| Compound | Space group | Method | Remark | Result | measured |
|---|---|---|---|---|---|
| tetragonal Fe2B | - | r²SCAN | - | largest atomic moment 2.45 μB; magnetisation 1.97 T; size of the spin polarisation at Fermi level 58 % | ordered moment = 1.9 μB (tetragonal CuAl2-type, for Fe), saturation magnetisation = 1.51 T (293 K) |
| LiLa2FeO6 | R-3 | r²SCAN+U | - | largest atomic moment 2.65 μB; magnetisation 0.00 T; lead of parallel spins over the best other order -9 meV per magnetic atom | - |
| TaCoNi2 | No. 40 | r²SCAN | - | largest atomic moment 0.98 μB; magnetisation 0.00 T; size of the spin polarisation at Fermi level 0.0 %; lead of parallel spins over the best other order -31 meV per magnetic atom | - |
| ThNiAs2 | P4/nmm | r²SCAN | the magnetic order is undecided | largest atomic moment 0.24 μB; magnetisation 0.04 T; size of the spin polarisation at Fermi level 72 %; lead of parallel spins over the best other order 0.0 meV per magnetic atom | - |
| NiS2 | Pnnm | r²SCAN | - | largest atomic moment 1.28 μB; magnetisation 0.00 T; lead of parallel spins over the best other order -133 meV per magnetic atom | NiS2 (Pa-3): ordered moment = 1.2 μB (for Ni, at 1.5 K, by neutron diffraction, on a powder) |
| BaMn2Al9 | No. 191 | r²SCAN | - | largest atomic moment 1.96 μB; magnetisation 0.20 T; size of the spin polarisation at Fermi level 41 %; lead of parallel spins over the best other order 40 meV per magnetic atom | - |
| Heusler Ni2MnSn | - | r²SCAN | - | largest atomic moment 3.84 μB; magnetisation 0.95 T; size of the spin polarisation at Fermi level 22 %; lead of parallel spins over the best other order 83 meV per magnetic atom | saturation magnetisation = 0.754 T (full Heusler, approximate value) |
| Y2Ti5AlSi2 | No. 139 | r²SCAN | - | largest atomic moment 0.61 μB; magnetisation 0.05 T; size of the spin polarisation at Fermi level 30 % | - |
| EuAlF5 | No. 12 | r²SCAN | the magnetic order is undecided | largest atomic moment 6.82 μB; magnetisation 0.96 T; lead of parallel spins over the best other order 0.0 meV per magnetic atom | - |
| GdHoAl6 | No. 187 | r²SCAN | 4f moments left out | largest atomic moment 7.15 μB; magnetisation 0.00 T; size of the spin polarisation at Fermi level 0.0 %; lead of parallel spins over the best other order -16 meV per magnetic atom | - |
| Co4Zn3Ge3 | No. 21 | r²SCAN | - | largest atomic moment 1.58 μB; magnetisation 0.09 T; size of the spin polarisation at Fermi level 16 % | - |
| CrOCl2 | Immm | r²SCAN+U+rVV10 | the magnetic order is undecided | largest atomic moment 1.83 μB; magnetisation 0.33 T; size of the spin polarisation at Fermi level 100 %; lead of parallel spins over the best other order 1 meV per magnetic atom | - |